DFT results

compound & space group & system & observed & functional & remark & result \\
\hline
hcp Fe & P63/mmc & - & - & DFT-PBE & - & DOS near E$_{F}$ (about ±0.2 eV) 1.183 states/eV per atom; average band velocity magnitude at E$_{F}$ 3.720 10⁵ m/s \\
ZnMg$_{2}$O$_{3}$ & P-3m1 & [0001] axis strained uniaxially by +1.6% & - & r2SCAN+D4 & - & average volume per atom 9.5 Å^3/atom \\
LiCH$_{3}$O$_{3}$ & Pna2$_{1}$ & at p = 2 GPa & - & HSE06@PBE & - & calculated energy band gap 7.21 eV \\
ordered AlAs$_{0.75}$Sb$_{0.25}$ & Cm & - & - & PBEsol+D3 & - & effective mass of electrons 0.10 m_e \\
W$_{2}$HfTa$_{2}$C$_{5}$ & C2/m & - & - & PET-OMAD-S (machine-learned potential) & - & G$_{Hill}$ 154.7 GPa; modulus of elasticity (Hill average) 396.3 GPa; Poisson's ratio (Voigt–Reuss–Hill average) 0.281; v$_{L}$ (polycrystal) 5.860 km/s; v$_{t}$ (polycrystal) 3.235 km/s; Debye temperature (elastic) 484.4 K \\
NiCo$_{2}$Li$_{3}$O$_{6}$ & C2/m & - & - & DFT (LDA) & doubtful: it includes the strain energy of another functional's geometry & formation energy -1.80 eV per atom \\
Co$_{2}$Pd$_{3}$CrO$_{6}$ & C2/m & biaxially strained by -0.75% in the (001) plane & - & DFT-PBEsol & - & DOS near E$_{F}$ (about ±0.4 eV) 0.382 states/eV per atom; spin polarization P close to the Fermi level 18.62 %; highest spin moment of any atom 2.143 Bohr magnetons; total energy per atom referenced to zero strain 1.258 meV per atom; mean biaxial stress (tension positive) -2.618 GPa \\
TaZrC & P3m1 & - & - & DFT-PBE & - & formation energy -0.57 eV per atom \\
β-LiAsSe$_{2}$ & - & - & band gap = 1.11 eV (powder) & GW (G0W0 from PBE) & - & calculated energy band gap 1.08 eV \\
ordered In$_{0.75}$Ga$_{0.25}$Te$_{0.5}$Se$_{0.5}$ & - & atomically thin sheet, uniaxial strain of -1% in the sheet plane, transverse to the shortest primitive vector & - & DFT (LDA) & doubtful & E$_{vac}$ − E$_{VBM}$ 5.77 eV \\
ordered HfS$_{0.5}$SeTe$_{0.5}$ & P3m1 & at p = 0.5 GPa & - & PBE+D3(BJ) & - & unit-cell edge length a 3.699 angstrom; lattice constant c 12.24 angstrom; density ρ 7.721 g/cc; mean nearest-neighbour distance 2.654 angstrom; minimum distance from Hf to its nearest neighbors 2.548 angstrom; longest Hf bond length in the first coordination shell 2.871 angstrom \\
ordered Sn$_{0.5}$Ge$_{0.5}$O$_{2}$ & Cmmm & biaxially strained by +0.75% in the (001) plane & - & rigid-ion Morse (force field) & - & average volume per atom 10.7 Å^3/atom \\
SiO$_{2}$ & I4$_{1}$/amd & [100] axis strained uniaxially by -0.8% & unstrained SiO2 (P42/mnm): optical gap = 8.75 eV (single crystal, 290 K, optical absorption threshold) & DFT-r2SCAN & - & calculated direct gap E$_{g}$,dir 7.391 eV \\
Ga$_{2}$InSb$_{3}$ & I-4m2 & +2.4% equibiaxial strain in (100), other strain components zero & - & DFT-r2SCAN & - & total energy per atom referenced to zero strain 11.73 meV per atom; mean biaxial stress (tension positive) 2.502 GPa \\
TaTe$_{2}$ & P6$_{3}$/mmc & - & - & DFT (LDA) & - & DOS near E$_{F}$ (about ±0.2 eV) 0.922 states/eV per atom \\
FeCo7 & P-6m2 & +1.6% biaxial strain in the (0001) plane & - & MEAM (force field) & - & total energy per atom referenced to zero strain 6.484 meV per atom; mean biaxial stress (tension positive) 5.614 GPa \\
LaIr3 & R-3m & -0.8% biaxial strain in the (0001) plane & - & DFT-PBEsol & doubtful: the average over energy may be far from the value at the Fermi level itself, and can even change the other way & DOS near E$_{F}$ (about ±0.4 eV) 0.865 states/eV per atom \\
Na$_{3}$PS$_{4}$ & P-42$_{1}$c & at p = 3 GPa & - & PET-OMat-S+D3(BJ) (machine-learned potential) & - & average volume per atom 18.6 Å^3/atom \\
ordered In$_{0.5}$Al$_{0.5}$N & P3m1 & - & - & DFT-r2SCAN & - & v$_{t}$ (polycrystal) 3.796 km/s; Debye temperature (elastic) 537.6 K \\
HfZrSn2O8 & P2 & - & - & TPSS & doubtful: it includes the strain energy of another functional's geometry & formation energy -2.65 eV per atom \\
Bi$_{3}$Ni$_{4}$Sb & P-6m2 & [1-100] axis strained uniaxially by +3% & - & DFT-PBEsol & - & unit-cell edge length a 4.133 angstrom; lattice constant c 10.23 angstrom; density ρ 11.01 g/cc; mean nearest-neighbour distance 2.599 angstrom; minimum distance from Sb to its nearest neighbors 2.649 angstrom; longest Sb bond length in the first coordination shell 2.685 angstrom \\
ordered W$_{0.5}$Mo$_{0.5}$S$_{1.5}$Se$_{0.5}$ & P3m1 & - & - & PET-MAD-S 1.6+D3(BJ) (machine-learned potential) & - & average volume per atom 18.5 Å^3/atom \\
PtPd$_{2}$Fe & Pmmm & - & - & DFT-PBE & - & DOS near E$_{F}$ (about ±0.2 eV) 0.925 states/eV per atom; average band velocity magnitude at E$_{F}$ 3.301 10⁵ m/s; spin polarization P close to the Fermi level -31.44 %; highest spin moment of any atom 3.145 Bohr magnetons \\
AgLi$_{2}$Sb & Cmcm & biaxially strained by +1.6% in the (001) plane & - & HSE06@PBE & - & calculated energy band gap 0.66 eV \\
ordered In$_{0.75}$Ga$_{0.25}$Sb$_{0.25}$As$_{0.75}$ & R3m & biaxially strained by -1% in the (0001) plane & - & DFT-PBE & - & strain along the (0001) plane normal 0.533 % \\
Zr$_{3}$SiO$_{8}$ & Amm2 & - & - & DFT-PBEsol & - & effective mass of electrons 1.22 m_e \\
BaBrI & F-43m & - & - & DFT-r2SCAN & - & softest optical mode frequency at q = 0 (negative if unstable) 78.58 cm^-1 \\
ordered W$_{0.5}$Mo$_{0.5}$Te$_{2}$ & - & atomically thin sheet, uniaxial strain of -1.5% in the sheet plane, transverse to the shortest primitive vector & - & DFT-PBE & - & E$_{vac}$ − E$_{CBM}$ 3.55 eV \\
MnSrO$_{3}$ & I4/mcm & constrained to the CaMnO$_{3}$ lattice & unstrained MnSrO3 (Pm-3m): ordered moment = 2.6 μB (for Mn, 77 K, neutron diffraction) & DFT-PBEsol & - & highest spin moment of any atom 2.387 Bohr magnetons \\
GaRbH$_{4}$ & I-4m2 & shear strain of +3% between the [001] and [110] directions & - & DFT-PBEsol & - & orientationally averaged effective hole mass (harmonic average) 0.926 m_e; total energy per atom referenced to zero strain 0.043 meV per atom; shear stress component 0.039 GPa \\
VZrN$_{2}$ & P4/mmm & - & - & LAK & not the ground state & DOS near E$_{F}$ (about ±0.2 eV) 0.348 states/eV per atom; average band velocity magnitude at E$_{F}$ 4.444 10⁵ m/s; spin polarization P close to the Fermi level 47.71 %; highest spin moment of any atom 1.923 Bohr magnetons \\
SnSi5Ge6 & Cm & - & - & rev-vdW-DF2 & - & orientationally averaged effective hole mass (harmonic average) 0.127 m_e \\